As measured, BaZrO3 (cubic perovskite, Pm-3m) has a formation enthalpy of -1779 kJ/mol (powder, 298.15 K, bomb calorimetry). BaZrO3 in Pm-3m was studied in r2SCANh, where its formation enthalpy equals -3.62 eV atom⁻¹.
Bi4Te in P-3m1 was studied in DFT (PBEsol), where its formation enthalpy equals -0.04 eV atom⁻¹.
Al₃GaCaON₄ in R3m, #160 was studied in DFT (r2SCAN), where its formation enthalpy equals -1.69 eV atom⁻¹.
SnCd₃HgTe₆ in Cc, #9 was studied in hybrid DFT (HSE06), where its formation enthalpy equals -0.34 eV atom⁻¹.
Within hybrid DFT (HSE06), AgLaTe₂ in P2₁/c, #14 is found to have a formation enthalpy of -1.25 eV atom⁻¹.
Within r2SCAN+rVV10, Sr4BiAsO in I4mm is found to have a formation enthalpy of -1.81 eV atom⁻¹.
Within DFT (r2SCAN), SrNd3Te4 in P63mc is found to have a formation enthalpy of -1.75 eV atom⁻¹.
Within DFT (r2SCAN), Ta₂AlGaNa₄O₁₀ in Pmc2₁, #26 is found to have a formation enthalpy of -2.67 eV atom⁻¹.
Within r2SCAN+U, cobalt rhodite in Imma, #74 is found to have a formation enthalpy of -0.91 eV atom⁻¹.
CuNOF₄ in I4cm, #108 was studied in r2SCAN+U+rVV10, where its formation enthalpy equals -1.08 eV atom⁻¹.
PtPdOs₂Zr₂Hf₂Sb₄ in Pmm2, #25 was studied in DFT (r2SCAN), where its formation enthalpy equals -0.83 eV atom⁻¹.
GeIr₃Te₂ in P3̄m1, #164 was studied in r2SCAN+D4, where its formation enthalpy equals 0.16 eV atom⁻¹.
Within DFT (r2SCAN), Re2RuB in Cmcm is found to have a formation enthalpy of -0.18 eV atom⁻¹.
Zn₃SbTe₂ in P3m1, #156 was studied in r2SCAN+rVV10, where its formation enthalpy equals -0.30 eV atom⁻¹.
Within r2SCAN+rVV10, Sn₃InAs in Pmn2₁, #31 is found to have a formation enthalpy of -0.11 eV atom⁻¹.
Within r2SCAN+U, Fe₆O₇ in P2₁/c, #14 is found to have a formation enthalpy of -1.50 eV atom⁻¹.
SnGa₂CdP₄ in I4̄, #82 was studied in r2SCAN+rVV10, where its formation enthalpy equals -0.32 eV atom⁻¹.
SrSb₂Te₆Se₄ in C222₁, #20 was studied in HSEsol, where its formation enthalpy equals -0.30 eV atom⁻¹.
Al₄GaN₅ in R3m, #160 was studied in hybrid DFT (HSE06), where its formation enthalpy equals -1.29 eV atom⁻¹.
SnNiSi₂O₇ in C2, #5 was studied in r2SCAN+U, where its formation enthalpy equals -2.42 eV atom⁻¹.
Ga₂MgGeP₄ in I4̄2m, #121 was studied in hybrid DFT (HSE06), where its formation enthalpy equals -0.44 eV atom⁻¹.
Mg2CdGa2Sb2Se3 in Imm2 was studied in DFT (r2SCAN), where its formation enthalpy equals -0.76 eV atom⁻¹.
Within DFT (r2SCAN), CaMnNI in Pmmn is found to have a formation enthalpy of -1.10 eV atom⁻¹.
Within r2SCAN+U, K₂Cu₂Se₃O₉ in P2₁/c, #14 is found to have a formation enthalpy of -1.21 eV atom⁻¹.
Within r2SCAN+U, AlCrB₂O₆ in R3̄, #148 is found to have a formation enthalpy of -2.80 eV atom⁻¹.
Within DFT (r2SCAN), AlReHf₂ in Fm3̄m, #225 is found to have a formation enthalpy of -0.41 eV atom⁻¹.
La₂RbCsSi₂O₈ in P2₁, #4 was studied in DFT (r2SCAN), where its formation enthalpy equals -3.11 eV atom⁻¹.
Within DFT (r2SCAN), NbSc₂C₂Se in P3̄m1, #164 is found to have a formation enthalpy of -1.12 eV atom⁻¹.
Zn₂HgTe₃ in Imm2, #44 was studied in hybrid DFT (HSE06), where its formation enthalpy equals -0.50 eV atom⁻¹.
PaRuGe in P21/m was studied in DFT (r2SCAN), where its formation enthalpy equals -0.69 eV atom⁻¹.
AlCdCsSb₂ in Pnma, #62 was studied in HSE06+D3, where its formation enthalpy equals -0.35 eV atom⁻¹.
Within hybrid DFT (HSE06), Nb₂LaBaO₃N₃ in P1, #1 is found to have a formation enthalpy of -2.15 eV atom⁻¹.